Comparing methods with experiment: shear modulus

wulfenite (PbMoO4) (I41/a): calculated: GGA-PBE 22.7 GPa; vdW-DF-cx 27 GPa; HSE 23.4 GPa; r²SCAN 26 GPa; GGA-PBEsol 26.55 GPa | expt.: 24 GPa; 24.5 GPa (wulfenite, single crystal, 298 K, isotropic average)
bcc Fe: calculated: GGA-PBE 84.3 GPa; LDA 117.4 GPa; LAK 66.96 GPa; SevenNet-0 (machine-learned potential) 55.55 GPa; r²SCAN 66.5 GPa | expt.: 81.6 GPa (293 K); 82 GPa (α bcc); 81.4 GPa (293 K)
KNO3-IV: calculated: r²SCAN 12.9 GPa | expt.: 7.17 GPa
rock-salt VN: calculated: r²SCAN 175.1 GPa; HSE 197 GPa; GGA-PBEsol 172.8 GPa; GGA-PBE 159.2 GPa; LDA 181.6 GPa | expt.: 159 GPa (isotropic average); 142 GPa (NaCl type)
δ-TiN: calculated: RPBE 176.1 GPa; PBE0 208 GPa; GGA-PBEsol 200.7 GPa; GGA-PBE 186.3 GPa; r²SCAN 202 GPa | expt.: 173 GPa (Brillouin scattering); 192 GPa (cubic); 210 GPa (polycrystal, 298 K)
fluorite-type SrCl2 (Fm-3m): calculated: r²SCAN 15 GPa; HSE 14.3 GPa; GGA-PBE 13.23 GPa; GGA-PBEsol 14.96 GPa; LDA 16.78 GPa | expt.: 16.1 GPa (fluorite)
Rh (Fm-3m): calculated: LDA 184 GPa; r2SCAN+D4 168 GPa; r²SCAN 163 GPa; GGA-PBE 153.8 GPa; HSE 174 GPa | expt.: 149.9 GPa; 147 GPa (fcc); 153 GPa
yttrium gallium garnet (Y3Ga5O12): calculated: GGA-PBEsol 84.3 GPa; r²SCAN 90 GPa; PBE0 91 GPa; LDA 89.6 GPa; HSE 90.8 GPa | expt.: 92 GPa (garnet, single crystal, average from measured elastic constants, Brillouin scattering)
Ti2AlC MAX phase (P63/mmc): calculated: LDA 124 GPa; GGA-PBE 114 GPa; HSEsol 135 GPa; GGA-PBEsol 120 GPa; HSE 130 GPa | expt.: 118 GPa; 118.8 GPa (polycrystal, 298 K, resonant ultrasound spectroscopy)
CaF2 (Fm-3m): calculated: GGA-PBEsol 42.11 GPa; B3LYP 41.1 GPa; r²SCAN 44.1 GPa; SevenNet-0 (machine-learned potential) 34.74 GPa; HSE 41.8 GPa | expt.: 42 GPa (cubic, polycrystal, 293 K); 42.74 GPa (fluorite, 298 K, Hill average of single-crystal constants, pulse ultrasonic); 42.8 GPa (295.5 K, Hill average of single-crystal constants); 42.6 GPa (298 K, Hill average of single-crystal elastic constants, ultrasonic)
quartz (SiO2) (P3121): calculated: GGA-PBEsol 34.87 GPa; r²SCAN 44 GPa; GGA-PBE 42.03 GPa; MACE-MPA-0 (machine-learned potential) 42.49 GPa; rigid-ion Morse (force field) 40.8 GPa | expt.: 45 GPa (quartz, isotropic polycrystalline average); 44.3 GPa (295 K, Voigt-Reuss-Hill average of measured elastic constants); 45.6 GPa (quartz); 44.1 GPa (single crystal, Hill average of measured single-crystal constants)
aragonite CaCO3 (Pnma): calculated: r²SCAN 39 GPa; r2SCAN+rVV10 41 GPa | expt.: 35.8 GPa (at room temperature, by Brillouin spectroscopy, on a natural single crystal)
C40 NbSi2 (P6222): calculated: r²SCAN 152 GPa; GGA-PBE 141.3 GPa; LDA 153 GPa; MACE-MPA-0 (machine-learned potential) 135 GPa; GGA-PBEsol 149 GPa | expt.: 153.2 GPa (single crystal, resonant ultrasound spectroscopy)
scheelite-type CaMoO4: calculated: HSE 37.9 GPa; r2SCAN0 43.3 GPa; PBE0 38.4 GPa; GGA-PBE 33.8 GPa; r²SCAN 41 GPa | expt.: 39.9 GPa (powellite, single crystal, 298 K, isotropic average); 40 GPa (tetragonal, single crystal, 298 K, Hill average of single-crystal constants, adiabatic, ultrasonic pulse); 39.84 GPa (293 K, Hill average from single-crystal elastic constants)
cubic KZnF3: calculated: GGA-PBEsol 36.64 GPa; GGA-PBE 32.9 GPa; LDA 40.94 GPa; r²SCAN 40 GPa; B3LYP 35.4 GPa | expt.: 39.2 GPa (Voigt average of measured elastic constants)
rock-salt AgBr (Fm-3m): calculated: GGA-PBEsol 10.53 GPa; PBE0 9.51 GPa; GGA-PBE 8.6 GPa; r²SCAN 10.1 GPa; LDA 12.37 GPa | expt.: 9 GPa (rocksalt); 8.8 GPa; 8.78 GPa (rock salt, single crystal, 300 K, Hill average of measured single-crystal constants, ultrasonic pulse); 8.7 GPa (isotropic-solid value)